Simulation summary

[MEAM (force field)] Co4Mn5Ni (space group No. 123): volume per atom = 11.4 Å³/atom
[r2SCAN] In3LaY2 (space group No. 123): volume per atom = 27.9 Å³/atom
[HSEsol] TiNiSi-type LaPdSn: volume per atom = 23.7 Å³/atom
[r2SCAN] BaCa3O6Pd2 (space group No. 5): volume per atom = 14.4 Å³/atom
[HSE06] CaF4Mg (space group No. 123): volume per atom = 11.8 Å³/atom
[SevenNet-l3i5 (machine-learned potential)] CdZn2S2Te (space group P3m1): volume per atom = 25.4 Å³/atom
[CHGNet 0.3.0 (machine-learned potential)] Co4NiRu (space group No. 38): volume per atom = 11.4 Å³/atom
[PBEsol] Ag5Se4Sr (space group No. 71): volume per atom = 23.0 Å³/atom
[PBEsol] SrMoO4 (space group P21/c): volume per atom = 15.3 Å³/atom; vs experiment: SrMoO4 (I41/a): volume 14.55 Å³/atom (diffraction)
[SG4] AlGa2RuSc3Zn2 (space group No. 38): volume per atom = 17.1 Å³/atom
[r2SCAN] Cu3SbTe4 (space group No. 42): volume per atom = 27.9 Å³/atom
[PBEsol] Co2FeMn8Pt (space group No. 6) (remark: doubtful): volume per atom = 11.0 Å³/atom
[PET-OMat-S (machine-learned potential)] Ag3Au3Cu2In6Ni (space group No. 146): volume per atom = 20.0 Å³/atom
[BEEF-vdW] 2H-gallium antimonide: volume per atom = 30.6 Å³/atom
[r2SCAN+SOC] Ba4Zn6TlGaSn8 (space group I-42m): volume per atom = 26.5 Å³/atom
[r2SCAN] Au4La3Sn2 (space group No. 12): volume per atom = 25.5 Å³/atom
[r2SCAN] Au2Pd7 (space group No. 12): volume per atom = 15.5 Å³/atom
[r2SCAN+D3(BJ)] CdI2-type hafnium diselenide: volume per atom = 25.1 Å³/atom
[PBEsol] FeSb2 (iron diantimonide) (space group No. 58): volume per atom = 19.3 Å³/atom; vs experiment: volume 20.32 Å³/atom (diffraction)
[SevenNet-l3i5+D3(BJ) (machine-learned potential)] NaPSe3 (space group No. 12) (remark: doubtful: it relaxed to a cell whose proportions differ from the given one's by over 8%): volume per atom = 25.0 Å³/atom
[rVV10] rock-salt tin telluride (space group No. 225): volume per atom = 33.8 Å³/atom; vs experiment: volume 31.11 Å³/atom (diffraction)
[PBEsol] AlGa4In5P4Sb6 (space group No. 8): volume per atom = 27.9 Å³/atom
[PBEsol] Hf4Co2CuRh (space group P4/mmm): volume per atom = 15.8 Å³/atom
[PBEsol] Cd3STe3Zn (space group No. 38): volume per atom = 30.1 Å³/atom